DFT results

InAl2NAs2 (I-4m2, no. 119), +1% biaxial strain in the (001) plane by PBEsol (remark: without LO-TO splitting) => top zone-centre optical mode 423 1/cm
rock-salt LiF, +1% biaxial strain in the (111) plane by PBEsol => length of lattice vector a 4.024 angstrom, ρ 2.644 g/cm^3, average distance from each atom to its closest neighbor 2.012 angstrom, smallest first-neighbour distance of fluorine 2.012 angstrom, longest F bond length in the first coordination shell 2.012 angstrom, relative change in the (111) interplanar spacing -0.425 %; vs observed: unstrained LiF (Fm-3m): a = 4.027 Å (single crystal, from 2d spacing of (200) planes), density = 2.63 g/cm³ (given as specific gravity)
LiCu2Si (Fm-3m, no. 225), on the lattice of LiCu2Ge by PBEsol => average distance from each atom to its closest neighbor 2.517 angstrom, average of the 8 shortest interatomic distances from the Si site 2.517 angstrom
Ba-I by PET-OMAD-S (machine-learned potential) => K0 7 GPa; vs observed: bulk modulus = 9.3 GPa (quoted experiment)